| compound | symmetry | system | method | remark | result | measured |
|---|---|---|---|---|---|---|
| orthorhombic CoNiGeSi | Pmn2$_1$, #31 | - | vdW-DF2 | doubtful: it includes the strain energy of another functional's geometry | formation energy 0.04 eV per atom | - |
| HfZrSe$_2$Te$_2$ | - | two-dimensional (2D) nanosheet, biaxially strained in plane by -1.5% | DFT (PBE) | - | density of states within about 0.2 eV of the Fermi level 0.253 states/eV per atom; energy relative to the unstrained cell 4.553 meV/atom; mean in-plane stress, positive in tension -1.059 N/m | - |
| HfVO4 | Pc | - | DFT-LDA | doubtful: it includes the strain energy of another functional's geometry | formation energy -3.30 eV per atom | - |
| cubic NbN (niobium nitride) | Fm$\bar{3}$m, #225 | - | DFT (PBE) | doubtful | density of states within about 0.2 eV of the Fermi level 0.481 states/eV per atom | - |
| monoclinic SnGeSi$_2$O$_8$ | C2, #5 | (100) in-plane biaxial strain of +2.4% | DFT (PBE) | - | energy relative to the unstrained cell 1.567 meV/atom; mean in-plane stress, positive in tension 0.903 GPa | - |
| PbSe | P63/mmc | - | SevenNet-0 (machine-learned potential) | - | volume 37.3 Å³ per atom | PbSe (Fm-3m): volume 28.71 Å³/atom (diffraction) |
| tetragonal Zn$_2$SSe | P$\bar{4}$m2, #115 | (001) in-plane biaxial strain of +0.5% | Stillinger-Weber (force field) | - | energy relative to the unstrained cell 0.335 meV/atom; mean in-plane stress, positive in tension 0.503 GPa | - |
| hexagonal tungsten molybdenum sulfide (W$_3$MoS$_8$) | P$\bar{6}$m2, #187 | (0001) in-plane biaxial strain of +1.5% | CHGNet 0.3.0+D3(BJ) (machine-learned potential) | - | volume 18.0 Å³ per atom | - |
| tetragonal magnesium cadmium zinc oxide (Mg$_2$CdZnO$_4$) | P4mm, #99 | under uniaxial strain of -0.8% in the [110] direction | DFT (PBEsol) | - | mean transverse strain 0.294 % | - |
| monoclinic scandium indium niobium oxide (ScInNb$_2$O$_8$) | P2, #3 | - | DFT (PBEsol) | - | shortest distance from Sc to its first shell of neighbours 2.059 Å; longest distance from Sc to its first shell of neighbours 2.213 Å | - |
| monoclinic Ni$_3$Sn$_2$Bi$_2$ intermetallic | C2/m, #12 | - | DFT-LDA | doubtful: the k-mesh, or the interpolation on it, may be too coarse | density of states within about 0.2 eV of the Fermi level 0.447 states/eV per atom | - |
| hexagonal BiSbS$_4$ | P$\bar{6}$m2, #187 | - | DFT (PBEsol) | - | density 5.664 g/cm³; mean distance to the nearest neighbour 2.748 Å; lattice constant a 3.743 Å; lattice constant c 11.09 Å; mean distance from the S site to its 6 nearest neighbours 2.899 Å | - |
| tetragonal FeCoNi$_6$ intermetallic | P4/mmm, #123 | - | DFT (PBE) | - | density of states within about 0.2 eV of the Fermi level 1.256 states/eV per atom; spin polarisation near the Fermi level -75.60 %; largest spin moment on one atom 2.817 μB | - |
| trigonal TiO$_2$ (titanium dioxide) | P3$_1$21, #152 | lattice parameters set to SnO$_2$ values | HSEsol | - | computed smallest direct gap 5.053 eV | unstrained TiO2 (anatase, I41/amd): smallest direct gap 3.98 eV (experiment quoted from earlier work) |
| cubic tantalum carbide | - | under 3 GPa | SevenNet-0 (machine-learned potential) | - | volume 11.2 Å³ per atom | TaC (Fm-3m) at ambient pressure: volume 11.04 Å³/atom (diffraction) |
| monoclinic titanium vanadium oxide (TiVO$_4$) | P2$_1$/m, #11 | (100) in-plane biaxial strain of -3% | DFT (PBE) | doubtful: the gap is so narrow that the bands may be inverted | hole mass (harmonic mean over directions) 4.367 m_e | - |
| MoCrSi2 | P21 | -2.4% biaxial strain in the (001) plane | r2SCAN meta-GGA | doubtful | largest spin moment on one atom 1.796 μB | - |
| rhombohedral barium aluminum hafnium oxide (BaAl$_2$HfO$_6$) | R32, #155 | - | MACE-MPA-0 (machine-learned potential) | - | formation energy -3.00 eV per atom | - |
| body-centered cubic molybdenum | - | - | r2SCAN meta-GGA | - | bulk modulus 273 GPa | bulk modulus 267 GPa |
| La2FeAlO6 | P4/mmm | - | AM05 | - | density of states within about 0.2 eV of the Fermi level 0.252 states/eV per atom; spin polarisation near the Fermi level -58.72 %; largest spin moment on one atom 2.142 μB | - |
| tetragonal manganese nickel antimonide (MnNi$_2$Sb) | P4$_2$/mmc, #131 | - | DFT (PBE) | not the ground state | density of states within about 0.4 eV of the Fermi level 0.607 states/eV per atom; spin polarisation near the Fermi level -10.35 %; largest spin moment on one atom 3.508 μB | - |
| trigonal cobalt zinc silicide (Co$_3$ZnSi$_5$) | P3m1, #156 | (0001) in-plane biaxial strain of +2.4% | DFT (PBE) | - | strain normal to the (0001) plane -2.526 % | - |
| monoclinic NaOH | P21/m | - | PET-OMAD-S (machine-learned potential) | - | volume 10.4 Å³ per atom | volume 10.98 Å³/atom (diffraction) |
| cubic Pt$_4$In$_5$Ga$_3$ intermetallic | P$\bar{4}$3m, #215 | - | r2SCAN meta-GGA | doubtful | density of states within about 0.4 eV of the Fermi level 0.331 states/eV per atom | - |
| L12 Fe$_3$Ga | - | under uniaxial strain of -2.4% in the [001] direction | PET-OMat-S (machine-learned potential) | - | lowest optical phonon at the zone centre (negative if imaginary) 177.0 cm⁻¹ | - |
| tetragonal Ga$_5$P$_2$As$_2$Sb | I$\bar{4}$m2, #119 | - | SCAN | - | mean electron effective mass 0.06 electron masses | - |
| tetragonal Fe$_2$CoNi intermetallic | P4/mmm, #123 | (001) in-plane biaxial strain of +2% | DFT (PBEsol) | - | lattice constant a 2.927 Å; lattice constant c 5.194 Å; density 8.557 g/cm³; mean distance to the nearest neighbour 2.443 Å; shortest distance from Co to its first shell of neighbours 2.443 Å; longest distance from Co to its first shell of neighbours 2.927 Å | - |
| rhombohedral barium titanate | - | (0001) in-plane biaxial strain of +2% | GLLB-SC | - | hole mass (harmonic mean over directions) 1.592 m_e | - |
| rhombohedral yttrium indium nitride (Y$_2$In$_3$N$_5$) | R$\bar{3}$m, #166 | lattice parameters set to Y$_2$Sc$_3$N$_5$ values | DFT (PBEsol) | - | hole mass (harmonic mean over directions) 0.416 m_e | - |
| monoclinic TaW$_6$Mo intermetallic | P2/m, #10 | - | EAM (force field) | - | volume 16.1 Å³ per atom | - |
| trigonal lead zinc sulfide (PbZnS$_2$) | P3m1, #156 | - | DFT-LDA | - | volume 21.9 Å³ per atom | - |
| TaNb3As2P2 | Cm | -2.4% uniaxial strain along [010], other dimensions held | PET-OMat-S (machine-learned potential) | without LO-TO splitting | highest zone-center phonon frequency 404 cm⁻¹ | - |